Benchmark for C4H12I3O2S2Tl (C2/c)

Volume. In the lab it is 17.05 Å³/atom (298 K, diffraction). Calculations give 16.29 Å³/atom with r2SCAN+rVV10.